Computed values

* magnesium cadmium zinc oxide Mg2CdZn3O6 in Pmmm: PET-OMat-S (machine-learned potential) average volume per atom 11 A^3/atom
* rock-salt ZnO: LDA formation energy per atom -1.5 eV per atom; vs experiment: ZnO (zincite, P63mc): formation enthalpy = -348.3 kJ/mol (298 K)
* ScAl2BP4 in P3m1: PBE effective mass of electrons 0.25 m0
* tantalum niobium chromium carbide Ta4NbCr3C4 in Pm, [001]–[010] shear strain: +5.4%: PBEsol mean density of states in a window of roughly ±0.4 eV centred on EF 0.551 states/eV per atom, strain energy 18.79 meV/atom, shear stress 9.144 GPa
* tungsten nickel silicide W2Ni3Si in P6_3/mmc, under uniaxial strain of -1.5% in the [0001] direction, other dimensions fixed: PBE mean density of states in a window of roughly ±0.4 eV centred on EF 0.940 states/eV per atom, strain energy 4.514 meV/atom, longitudinal stress in uniaxial tension (+) or compression (−) -7.821 GPa
* Ca2NF in P-3m1: LAK formation energy per atom -2.1 eV per atom
* MnSiO4 in Cmmm: HSE06 (remark: not the ground state) largest local spin magnetic moment μ_spin 2.904 μB
* Ru-Fe-Pt compound RuFe2Pt in P4/mmm: PBEsol (remark: not the ground state) net spin moment 1.4 μ_B/atom
* yttrium lutetium chloride YLuCl6, ultrathin sheet, in-plane strain: +3%, biaxial: PBEsol electron affinity (EA) 3.1 eV
* iron cobalt boride Fe3CoB4 in Imm2, under uniaxial strain of +1% in the [100] direction, other dimensions fixed: PBE mean nearest-neighbor separation 1.968 Å, minimum first-shell distance around B 1.799 Å, largest B–ligand distance in the first coordination shell 1.809 Å
* O3-NaCoO2 in R-3m: r2SCAN unit cell dimension a 2.884 Å, unit cell dimension c 15.45 Å, theoretical density 5.099 g cm⁻³, mean nearest-neighbor separation 2.027 Å; vs experiment: a = 2.886, c = 15.587 Å (O3-type layered, 300 K, hexagonal setting, synchrotron powder XRD)
* W2S3Se in Pmm2, -1% uniaxial strain along [001]: GFN1-xTB (tight binding) average volume per atom 17 A^3/atom
* niobium phosphide NbP in I4_1md, +1.5% [001] uniaxial strain: PBE average volume per atom 16 A^3/atom
* MnFe2CoPt8 in Pmm2, on the lattice of MnFe2CoNi8: PBE mean nearest-neighbor separation 2.477 Å, average nearest-neighbor distance at the 12-coordinate Pt site 2.517 Å
* WSSe, ultrathin sheet: LDA (remark: doubtful) valence band maximum below the vacuum level 5.5 eV
* Ga2InP2As in Imm2, -1.6% [100] uniaxial strain: PBE+D3(BJ) theoretical minimum direct band gap 0.641 eV
* lead niobium oxide PbNb2O6 in R3: PBEsol (remark: doubtful) effective mass of electrons 3.89 m0
* V-W compound VW3 in Cmmm, +1.6% isotropic strain within the (010) plane: PBEsol average volume per atom 15 A^3/atom
* ordered Na1.5Li1.5As in P3m1: PBE theoretical minimum direct band gap 0.668 eV
* La4PO4Cl in C2/m: SevenNet-0 (machine-learned potential) shear modulus (VRH average) 18.69 GPa, VRH Young's modulus 49.74 GPa
* YBi2O4Cl in P4/mmm, +2.25% [001] uniaxial strain: PBEsol theoretical energy band gap 1.2 eV; vs experiment: YBi2O4Cl (P4/mmm): optical gap = 2.5 eV (from a Tauc plot that assumes an indirect gap, at an unstated temperature, by diffuse reflectance, on a powder)
* hexagonal ZnS, -2.4% isotropic strain within the (11-20) plane: revPBE strain energy 10.02 meV/atom
* beryllium mercury zinc telluride BeHgZn2Te4 in C2: PBE (remark: doubtful: it includes the strain energy of another functional's geometry) E_rel (reference: Pmm2 ordering, 29% unlike pairs) 1.088 meV/atom
* BaPd2PAs in P4/mmm, +2% isotropic strain within the (001) plane: MACE-MPA-0 (machine-learned potential) average volume per atom 22 A^3/atom
* indium gallium aluminum arsenide InGaAl4As6 in C222, +1.2% isotropic strain within the (001) plane: r2SCAN average volume per atom 24 A^3/atom
* InAl3P2As2 in Pmm2, -0.8% [100] uniaxial strain: r2SCAN directional harmonic mean hole mass ⟨1/mh*⟩⁻¹ 0.293 m0, strain energy 0.546 meV/atom, longitudinal stress in uniaxial tension (+) or compression (−) -0.947 GPa
* Na2AlBC2 in P-6m2: PBEsol average volume per atom 12 A^3/atom
* tin carbide SnC in Imm2: r2SCAN+rVV10 (remark: doubtful: it includes the strain energy of another functional's geometry) formation energy per atom 1.0 eV per atom
* barium scandium manganese oxide Ba5ScMn2O10 in I4/mmm: r2SCAN net spin moment 0.4 μ_B/atom
* barium chromium manganese oxide Ba2CrMnO6 in P-3m1, +1% isotropic strain within the (0001) plane: PBE average volume per atom 14 A^3/atom
* Al4TeSe2S in P3m1, constrained to the Ga4TeSe2S lattice: rSCAN theoretical minimum direct band gap 1.866 eV
* 4H diamond (C) in P63/mmc: rev-vdW-DF2 elastic stiffness coefficient c33 1233 GPa, elastic stiffness coefficient c44 476.1 GPa, ν (Hill average) 0.068, hardness (Vickers, empirical estimate) 78.78 GPa, longitudinal sound velocity vl (polycrystalline) 17.97 km/s, vt (polycrystal) 12.23 km/s; vs experiment: C (Fd-3m): transverse speed of sound = 12.35 km/s (295 K, Voigt-Reuss-Hill average of measured elastic constants); C (diamond, Fd-3m): Poisson's ratio = 0.07 (298 K), Vickers hardness = 100 GPa (microhardness), longitudinal speed of sound = 18.6 km/s